r2SCAN run on cubic NaLaPd2 (space group Fm-3m, No. 225) finished: net magnetic moment = 0.0 μB per atom
r2SCAN run on B2 MgAg (space group Pm-3m, No. 221) finished: volume = 18 Å³ per atom [observed: volume = 18.16 Å³/atom (diffraction)]
r2SCAN run on hexagonal tungsten dinitride (space group P-6m2, No. 187) finished: formation energy = -0.4 eV per atom
VASP (PBE) run on silicon (111) surface strained by −2% with CF3 groups on two thirds of its sites and hydrogen on the rest finished: grafting energy = 0.617 eV per site, ionisation potential = 6.16 eV
VASP (PBEsol) run on ZnTe–MgTe alloy (5% MgTe) doped with As to 10^18 cm⁻³, grown at 500 °C, anion share 0.25 and a hydrogen partial pressure of 10^−1 bar, with a post-growth anneal at 450 °C finished: log10 of the holes per cm³ = 17.84, supersaturation = -0.511 eV
r2SCAN+rVV10 run on rhombohedral TlLuS2 (space group R3m, No. 160) finished: formation energy = -1.7 eV per atom
r2SCAN run on cubic perovskite rubidium tantalate finished: density = 7.96 g/cm³, energy above competing phases = 24 meV/atom, cohesive energy = 6.28 eV/atom
r2SCAN run on tetragonal LiCrNH (space group P4/mmm, No. 123) finished: formation energy = -0.6 eV per atom